- tungsten, -1% (110) biaxial strain: PBEsol volume per atom 15.5 A^3/atom [experiment: unstrained W (Im-3m): volume = 15.85 Å³/atom (298 K, diffraction)]
- Au2In in P63/mmc: MACE-MPA-0 (machine-learned potential) volume per atom 19.8 A^3/atom